First-principles data

Q: What does r²SCAN give for tetragonal Nb₂Ta₅ [#139] (-3% biaxial strain in the (001) plane)?
A: The a-axis length is 3.204 Å, the lattice parameter c is 24.03 Å, the density ρ is 14.68 g/cm^3, the average nearest-neighbour interatomic distance is 2.837 Å, the minimum first-shell coordination distance d_min of Ta is 2.839 Å and the longest Ta bond length in the first coordination shell is 2.852 Å.

Q: What does GGA-PBEsol give for orthorhombic CuCoFe₂B₄ [#44] (-1.6% uniaxial strain along [100])?
A: The a-axis length is 2.852 Å, the b is 2.995 Å, the lattice parameter c is 14.64 Å, the density ρ is 7.368 g/cm^3, the average nearest-neighbour interatomic distance is 1.941 Å and the minimum first-shell coordination distance d_min of Fe is 2.002 Å.

Q: What does r²SCAN give for Cu4PbSiS4Se2 [Cm]?
A: The a-axis length is 6.647 Å, the b is 11.59 Å, the lattice parameter c is 6.644 Å, the density ρ is 5.282 g/cm^3, the average nearest-neighbour interatomic distance is 2.259 Å and the conventional unit-cell parameter β is 107.6 °.

Q: What does GGA-PBEsol give for orthorhombic MnHf₄ [#72] (-0.5% biaxial strain in the (001) plane)?
A: The a-axis length is 5.752 Å, the b is 12.58 Å, the lattice parameter c is 5.368 Å, the density ρ is 13.15 g/cm^3, the average nearest-neighbour interatomic distance is 2.628 Å and the minimum first-shell coordination distance d_min of Hf is 2.555 Å.

Task: estimate the r²SCAN result for SnGeSi4C4 [Cm].
Answer: a-axis length 17.38 Å, b 3.260 Å, lattice parameter c 4.787 Å, density ρ 4.470 g/cm^3, average nearest-neighbour interatomic distance 1.962 Å and conventional unit-cell parameter β 105.5 °

Q: What does r2SCAN+D3(BJ) give for monoclinic W₃Se₄STe [#8]?
A: The a-axis length is 13.35 Å, the b is 3.319 Å, the lattice parameter c is 10.30 Å, the density ρ is 9.020 g/cm^3, the average nearest-neighbour interatomic distance is 2.507 Å and the conventional unit-cell parameter β is 124.0 °.

Task: estimate the GGA-PBEsol result for tetragonal Ga₈RuU₂ [#123] (+0.8% uniaxial strain along [001]) (remark: not the ground state).
Answer: a-axis length 4.234 Å, lattice parameter c 10.95 Å, density ρ 9.596 g/cm^3, average nearest-neighbour interatomic distance 2.750 Å, minimum first-shell coordination distance d_min of U 2.931 Å and longest U bond length in the first coordination shell 3.383 Å
In the lab, unstrained Ga8RuU2 (P4/mmm) shows a = 4.293, c = 11.059 Å (diffraction).

Q: What does r²SCAN give for tetragonal Ni₇Fe₆Pt [#123]?
A: The a-axis length is 2.549 Å, the lattice parameter c is 24.79 Å, the density ρ is 9.701 g/cm^3, the average nearest-neighbour interatomic distance is 2.509 Å, the minimum first-shell coordination distance d_min of Fe is 2.504 Å and the longest Fe bond length in the first coordination shell is 2.549 Å.

Q: What does r²SCAN give for IrCu3Al6 [P3m1]?
A: The a-axis length is 4.154 Å, the lattice parameter c is 9.981 Å, the density ρ is 6.066 g/cm^3 and the average nearest-neighbour interatomic distance is 2.462 Å.

Task: estimate the HSE result for orthorhombic UCs₂O₄ [#65] (+1% uniaxial strain along [100]).
Answer: a-axis length 9.401 Å, b 11.25 Å, lattice parameter c 3.573 Å, density ρ 4.990 g/cm^3, average nearest-neighbour interatomic distance 2.297 Å and minimum first-shell coordination distance d_min of Cs 2.999 Å
As measured, unstrained UCs2O4 (tetragonal, I4/mmm) has a density of 6.6 g/cm³ (298 K).

Q: What does r²SCAN give for tetragonal PdMoWV [#107]?
A: The a-axis length is 4.426 Å, the lattice parameter c is 24.42 Å, the density ρ is 12.14 g/cm^3 and the average nearest-neighbour interatomic distance is 2.659 Å.

Q: What does r²SCAN give for CoAgCu3 [R3m] (-3% biaxial strain in the (0001) plane)?
A: The a-axis length is 2.537 Å, the lattice parameter c is 32.84 Å, the density ρ is 9.724 g/cm^3, the average nearest-neighbour interatomic distance is 2.533 Å, the minimum first-shell coordination distance d_min of Co is 2.535 Å and the longest Co bond length in the first coordination shell is 2.546 Å.

Q: What does r²SCAN give for Ba2IrScO6 [I4/mmm]?
A: The a-axis length is 5.775 Å, the lattice parameter c is 8.163 Å, the density ρ is 7.415 g/cm^3 and the average nearest-neighbour interatomic distance is 2.175 Å.

Q: What does r²SCAN give for tetragonal CuTl₂Cl₂Br₂ [#139]?
A: The a-axis length is 4.857 Å, the lattice parameter c is 16.26 Å, the density ρ is 6.084 g/cm^3, the average nearest-neighbour interatomic distance is 2.720 Å, the minimum first-shell coordination distance d_min of Cu is 2.429 Å and the longest Cu bond length in the first coordination shell is 2.576 Å.

Q: What does r²SCAN give for rhombohedral Al₂In₃N₄Sb [#160] (at 3 GPa)?
A: The a-axis length is 3.501 Å, the lattice parameter c is 45.77 Å, the density ρ is 5.909 g/cm^3, the average nearest-neighbour interatomic distance is 2.101 Å, the minimum first-shell coordination distance d_min of N is 1.821 Å and the longest N bond length in the first coordination shell is 2.249 Å.

Task: estimate the r²SCAN result for tetragonal IrMn₄Ta₅ [#123].
Answer: a-axis length 3.039 Å, lattice parameter c 15.72 Å, density ρ 15.06 g/cm^3, average nearest-neighbour interatomic distance 2.641 Å, minimum first-shell coordination distance d_min of Ir 2.794 Å and longest Ir bond length in the first coordination shell 3.275 Å

Q: What does r²SCAN give for NiRu3Co2 [Amm2] (+4.5% biaxial strain in the (100) plane)?
A: The a-axis length is 4.015 Å, the b is 2.748 Å, the lattice parameter c is 14.11 Å, the density ρ is 10.24 g/cm^3, the average nearest-neighbour interatomic distance is 2.538 Å and the minimum first-shell coordination distance d_min of Ru is 2.540 Å.

Task: estimate the GGA-PBEsol result for WCo3 [Pm-3n] (spins ferromagnetic).
Answer: a-axis length 4.529 Å, density ρ 12.89 g/cm^3 and average nearest-neighbour interatomic distance 2.331 Å

Task: estimate the r²SCAN result for hexagonal Al₂Ag₃Sr [#191] (-3% uniaxial strain along [0001]).
Answer: a-axis length 5.868 Å, lattice parameter c 4.138 Å, density ρ 6.260 g/cm^3, average nearest-neighbour interatomic distance 2.793 Å, minimum first-shell coordination distance d_min of Ag 2.674 Å and longest Ag bond length in the first coordination shell 2.934 Å

Task: estimate the r²SCAN result for orthorhombic Tl₅Ir₂Ba [#71] (at 3 GPa).
Answer: a-axis length 4.377 Å, b 7.937 Å, lattice parameter c 11.49 Å, density ρ 12.84 g/cm^3, average nearest-neighbour interatomic distance 2.788 Å and minimum first-shell coordination distance d_min of Ir 2.615 Å

Task: estimate the r²SCAN result for rhombohedral Sn₂Si₅C₆Ge [#160] (at 2.5 GPa).
Answer: a-axis length 3.278 Å, lattice parameter c 58.39 Å, density ρ 4.790 g/cm^3, average nearest-neighbour interatomic distance 1.945 Å, minimum first-shell coordination distance d_min of C 1.818 Å and longest C bond length in the first coordination shell 2.200 Å

Task: estimate the r²SCAN result for tetragonal PdNi₁₁V₂Ca₂ [#139] (at 6 GPa).
Answer: a-axis length 5.186 Å, lattice parameter c 14.43 Å, density ρ 7.991 g/cm^3, average nearest-neighbour interatomic distance 2.477 Å, minimum first-shell coordination distance d_min of V 2.462 Å and longest V bond length in the first coordination shell 2.593 Å

Task: estimate the r²SCAN result for GaAl5P4As2 [Cm].
Answer: a-axis length 14.52 Å, b 3.908 Å, lattice parameter c 9.327 Å, density ρ 3.119 g/cm^3, average nearest-neighbour interatomic distance 2.382 Å and conventional unit-cell parameter β 105.8 °

Q: What does r²SCAN give for tetragonal Hf₂La₂O₅Se₂ [#139] (-0.75% biaxial strain in the (001) plane)?
A: The a-axis length is 4.020 Å, the lattice parameter c is 24.96 Å, the density ρ is 7.185 g/cm^3, the average nearest-neighbour interatomic distance is 2.300 Å, the minimum first-shell coordination distance d_min of Hf is 1.926 Å and the longest Hf bond length in the first coordination shell is 2.075 Å.